First-principles data

When triclinic Hg₂TeS (P1, triclinic) is calculated with evGW0@r²SCAN, the calculated bandgap is 1.34 eV. When CdZn2O3 (P3m1) (+1.5% biaxial strain in the (10-10) plane) is calculated with revPBE0, the calculated bandgap is 1.82 eV. When monoclinic CuYSTe (P2₁/c, monoclinic) (+2.25% shear deformation between [010] and [100]) is calculated with PET-OMat-S (machine-learned potential), the ΔE vs. the undeformed cell is 1.017 meV per atom and the shear stress is 0.693 GPa. We ran DFT-PBEsol on Al2B2P3As (P3m1) and found that its elastic constant C33 is 292.9 GPa, its elastic constant C44 is 39.05 GPa, its Poisson's ratio νH in the Hill approximation is 0.275, its hardness (Vickers, empirical estimate) is 8.133 GPa, its polycrystalline P-wave velocity is 7.462 km/s and its vt (polycrystal) is 4.157 km/s. When hexagonal Ag₂Nb (P6/mmm, hexagonal) is calculated with DFT (r2SCAN), the volume is 17.1 A^3/atom. When rhombohedral Sc₄SSe₃Te₂ (R3m, rhombohedral) is calculated with r²SCAN+D3(BJ), the electron band mass is 0.70 m₀. We ran HSE06+D3(BJ) on monoclinic TiZrSe₄ (P2/m, monoclinic) (under uniaxial strain of -1% in the [010] direction) and found that its volume is 21.9 A^3/atom. Experiment gives unstrained TiZrSe4 (P2/m) a volume of 23.13 Å³/atom (diffraction). When Sn2SeTe (Pmn21) is calculated with vdW-DF-cx, the volume is 29.6 A^3/atom. When tetragonal Ni₂Mo₃W₃ (P4mm, tetragonal) (+1.5% shear deformation between [001] and [110]) is calculated with HSE12+SOC, the electronic density of states near the Fermi level (within about 0.2 eV) is 0.547 states/eV per atom. When orthorhombic AgCoW₂ (Pmm2, orthorhombic) (at p = 4 GPa) is calculated with vdW-DF, the electronic density of states near the Fermi level (within about 0.2 eV) is 0.817 states/eV per atom and the average band velocity magnitude at EF is 3.327 10⁵ m/s. When tetragonal CdPt₂Sc (P4/mmm, tetragonal) is calculated with sX-LDA, the electronic density of states near the Fermi level (within about 0.2 eV) is 0.236 states/eV per atom and the average band velocity magnitude at EF is 9.605 10⁵ m/s. We ran SCAN on K5AuO2Se (P4/mmm) and found that its electron band mass is 0.90 m₀.